{"compound": "Y5Ir4Ge10", "space_group": "P4/mbm, tetragonal", "method": "r2SCAN meta-GGA", "density [g/cm³]": 8.86, "energy above competing phases [meV/atom]": 4, "cohesive energy [eV/atom]": 5.47, "states at Fermi level [per eV per atom]": 0.35}
{"compound": "CaFe3O5", "space_group": "Cmcm", "method": "r2SCAN meta-GGA", "shear modulus [GPa]": 82, "Young's modulus [GPa]": 214}
{"compound": "Na2AgSb", "space_group": "Cmcm, orthorhombic", "method": "derived from AMSET without the carriers' screening of phonons (r²SCAN's bands fitted to HSE06's, with spin-orbit coupling), and from the phonons' Boltzmann equation (r²SCAN)", "peak figure of merit with electrons at 600 K for the lattice scaled from 300 K": 0.91}
{"compound": "Rb2Zn3S4", "space_group": "Ibam, orthorhombic", "method": "r2SCAN meta-GGA", "shear modulus [GPa]": 17, "Young's modulus [GPa]": 44}
{"compound": "YVO3", "space_group": "Pnma", "method": "r²SCAN+U, with HSE06's ε∞", "highest vibration at Γ, with the longitudinal shift [cm⁻¹]": 710}
{"compound": "beta-brass (CuZn)", "space_group": "Pm-3m", "method": "linear response in r²SCAN", "electron-phonon coupling λ": 0.30}
{"compound": "Bi4As3S", "space_group": "Pm, monoclinic", "method": "r2SCAN meta-GGA", "ratio of the second-greatest to the greatest of the three principal plasma energies": 0.95, "share of sunlight that a flat surface absorbs [%]": 30, "transmittance of daylight through a film 10 nm thick [%]": 8, "plasmonic quality −ε1/ε2 at 633 nm": 0.29, "reflectance at 633 nm [%]": 74, "contrast of the reflectance between polarisations at 633 nm [points]": 5}
{"compound": "HgCd2Se2S", "space_group": "Cmc21, orthorhombic", "method": "AMSET without the carriers' screening of phonons (r²SCAN's bands fitted to HSE06's, with spin-orbit coupling)", "mobility of holes at 600 K by AMSET [cm²/(V s)]": 7, "peak power factor with holes at 600 K by AMSET [μW/(cm K²)]": 9.1, "Seebeck coefficient with 10¹⁹ holes per cm³ at 600 K by AMSET [μV/K]": 416, "peak figure of merit with holes at 600 K for an assumed lattice": 0.31, "mobility of holes at 600 K by AMSET along the second-best axis [cm²/(V s)]": 7, "rate at which polar phonons scatter holes in the pure crystal at 600 K [per ps]": 234.9}
{"compound": "Ca2LaSbO6", "space_group": "P21/c, monoclinic", "method": "r2SCAN meta-GGA", "electronic permittivity by r2SCAN": 3.80}
{"compound": "Mg2CdTe3", "space_group": "Imm2", "method": "r²SCAN+rVV10", "shear modulus [GPa]": 13, "Young's modulus [GPa]": 36}
{"compound": "Ca2CdAs2", "space_group": "Cmc21, orthorhombic", "method": "HSE06+D3", "formation energy [eV per atom]": -1.10}
{"compound": "NiO", "space_group": "Fm-3m", "method": "harmonic phonons in HSE06 (as a correction to r²SCAN's, with PBEsol+U's Born charges)", "mean phonon frequency by HSE06 [cm⁻¹]": 323, "zero-point energy by HSE06 [meV per atom]": 60.2, "lowest phonon among the waves that double the cell (negative if imaginary) by HSE06 [cm⁻¹]": 183, "top of the phonon spectrum by HSE06 [cm⁻¹]": 573, "root-mean-square displacement of O along one axis at 0 K by HSE06 [Å]": 0.0525, "mean force constant of O by HSE06 [N/m]": 170}
{"compound": "Sr2NiTeO6", "space_group": "I4/m, tetragonal", "method": "r²SCAN+U", "volume [Å³ per atom]": 12.4, "experiment": "Sr2NiTeO6 (C2/m): volume 12.34 Å³/atom (diffraction)"}
{"compound": "TlTi3S6", "space_group": "P-3m1, trigonal", "method": "r2SCAN meta-GGA", "net magnetic moment [μB per atom]": 0.00}
{"compound": "Ba2CuIrO6", "space_group": "I4/m", "system": "gap: own, wavelength: 248, period: 100, width: 30, height: 150", "method": "Meep, on r²SCAN", "wire-grid extinction ratio at 248 nm [dB]": 17.7, "wire-grid transmittance at 248 nm [%]": 51}
{"compound": "La2SeS2", "space_group": "P-3m1, trigonal", "method": "r2SCAN meta-GGA", "remark": "without LO-TO splitting", "highest zone-center phonon frequency [cm⁻¹]": 259}